Calculations on KFe3OF8 (space group P4/mmm) with r2SCAN+U yield an average volume per atom of 13.7 A^3/atom.
Calculations on Na2MoTcO6 (space group P21/c) with r2SCAN+rVV10 yield a ρ_calc of 5.05 g cm⁻³, an energy relative to the most stable decomposition products of 40 meV per atom, a cohesion energy of 5.26 eV per atom and a density of states at the Fermi energy of 0.08 per eV per atom.
Calculations on NaCo2O4 (space group Fd-3m) with r²SCAN yield a ρ_calc of 4.87 g cm⁻³, an energy relative to the most stable decomposition products of 118 meV per atom, a cohesion energy of 4.47 eV per atom and a density of states at the Fermi energy of 0.64 per eV per atom.
In the lab, GdPt (Pnma) shows a volume of 22.25 Å³/atom (diffraction). Calculations on GdPt (space group Pnma) with r²SCAN yield an average volume per atom of 22.6 A^3/atom.
With DD-r2SCANH with spin-orbit coupling, we obtain for Cs2ThF6 (space group Fm-3m) a theoretical band gap of 11.46 eV.
With r²SCAN, we obtain for TiFeGe (space group P-62m) a current spin polarization along the optimal direction of 0.0 %, a maximum altermagnetic splitting ΔE_max of 0.00 eV and a mean altermagnetic band splitting of 0.000 eV.
With r2SCAN+U+rVV10, we obtain for Ag2MoCl6 (space group R-3) a ρ_calc of 4.23 g cm⁻³ and an energy relative to the most stable decomposition products of 34 meV per atom.
Experiment gives MnO2 (pyrolusite, P42/mnm) a density of 5 g/cm³. With r2SCAN+U, we obtain for MnO2 (space group P63/m) a ρ_calc of 4.69 g cm⁻³ and an energy relative to the most stable decomposition products of 31 meV per atom.
Calculations on TiTaV4 (space group F-43m) with GGA-PBE yield a net magnetization of 0.00 μ_B/atom.
With r²SCAN, we obtain for CeMg4NiAg4 (space group P4/m) a maximum local moment m_max of 1.23 Bohr magnetons, a saturation magnetization of 0.09 T, a spin polarization ratio at the Fermi energy (absolute value) of 28 % and a ferromagnetic stabilization energy relative to the lowest competing magnetic order of 3 meV per magnetic atom.
With r²SCAN, we obtain for Au4InBi (space group F-43m) a bulk modulus B0 of 104 GPa.
Calculations on SrLa2Ti2O7 (space group I4/mmm) with r²SCAN yield a ρ_calc of 6.03 g cm⁻³, an energy relative to the most stable decomposition products of 24 meV per atom, a cohesion energy of 6.68 eV per atom and a density of states at the Fermi energy of 0.25 per eV per atom.
With r²SCAN, we obtain for Mn2FeNiSb2 (space group P-4m2) an average volume per atom of 17.6 A^3/atom.
With r²SCAN, we obtain for Ag(OH)F (space group Cc) a net magnetization of 0.00 μ_B/atom.
In the lab, Sr2Fe2O5 (Ima2) shows a volume of 13.57 Å³/atom (diffraction). Calculations on Sr2Fe2O5 (space group I-42m) with r2SCAN+U yield an average volume per atom of 13.9 A^3/atom.
In experiments on Sc2S3 (Fddd), the formation enthalpy is -1171.5 kJ/mol (298 K). Calculations on Sc2S3 (space group Pnma) with r²SCAN yield an E_form of -2.08 eV per atom.
With r2SCAN+rVV10, we obtain for Cs2Li2Al3Cl13 (space group P1) a ρ_calc of 2.54 g cm⁻³ and a cohesion energy of 3.70 eV per atom.
Calculations on ordered Hg0.25Zn0.75S (space group I-42m) with r²SCAN yield a net magnetization of 0.00 μ_B/atom.
With r²SCAN, we obtain for Ba4OSeI4 (space group I222) a theoretical Eg^dir of 2.90 eV.
Calculations on Ba2CdTeO6 (space group R-3) with GGA-PBE yield an E_form of -1.90 eV per atom.
With r2SCAN+U, we obtain for K2NiPdF6 (space group P4/nbm) an average volume per atom of 14.0 A^3/atom.
Calculations on RbAuSe (space group Cmme) with r2SCAN+rVV10 yield a ρ_calc of 6.59 g cm⁻³ and a cohesion energy of 3.17 eV per atom.
With r²SCAN, we obtain for Sr2AgIn (space group Fm-3m) a net magnetization of 0.00 μ_B/atom.
Calculations on KMgNbOF5 (space group P4mm) with constrained RPA (on PBEsol's bands without spin) yield a constrained-RPA on-site interaction U for the frontier d manifold of 5.3 eV, a correlation strength U/W of the frontier d bands from constrained RPA of 2.63 and a ratio of the intersite electron-transfer energy cost to the hopping-induced orbital broadening of 2.65.
With GGA-PBE, we obtain for Ba2P2O7 (space group C2/m) an E_form of -2.69 eV per atom.
As measured, Y3Sc2Al3O12 (Ia-3d) has a band gap of 6.0 eV (garnet, 298 K). With r²SCAN, we obtain for Y3Sc2Al3O12 (space group Ia-3d) a theoretical band gap of 4.96 eV.
With GGA-PBE, we obtain for AuInBr4 (space group C2/c) a ρ_calc of 4.68 g cm⁻³, an energy relative to the most stable decomposition products of 15 meV per atom and a cohesion energy of 2.40 eV per atom.
With HSE, we obtain for K2GeO2S (space group C2/m) a theoretical Eg^dir of 4.29 eV.
With r²SCAN, we obtain for Mn4FeIr (space group Cmmm) an average volume per atom of 13.4 A^3/atom.
With GGA-PBE, we obtain for CrTeI (space group Pmmn) a net magnetization of 1.00 μ_B/atom.
When BaFeO3 (cubic perovskite, Pm-3m) is measured, the saturation moment per atom is 0.7 μB (powder, in a saturating field, magnetisation). With r²SCAN, we obtain for BaFeO3 (space group C2/m) (remark: the magnetic order is undecided) a net magnetization of 0.00 μ_B/atom.
Calculations on LaAuO2F2 (space group C2/c) with HSE yield a theoretical band gap of 2.38 eV.